Computed values

## cubic IrAg₇ (Fm3̄m)
optB86b-vdW results
average volume per atom: 16.6 Å³ per atom

## orthorhombic TaNbRh₂Pt₂Zn₂ (C222)
AM05 results
average DOS within approximately ±0.2 eV of the Fermi level: 0.374 states/eV per atom

## AgAlO2 (P63/mmc)
r2SCAN meta-GGA results
unit-cell edge length a: 2.880 Å
cell parameter along the c axis: 12.26 Å
crystallographic density Dx: 6.293 g cm⁻³
average nearest-neighbour interatomic distance: 1.966 Å
shortest Al nearest-neighbour distance: 1.917 Å
maximum distance from Al to its first-shell neighbors: 1.917 Å
experiment: a = 2.896, c = 12.219 Å (structure determination)

## γ-germanium nitride (Fd3̄m), +3% uniaxial strain along [111]
MN15 results
computed direct band gap: 5.033 eV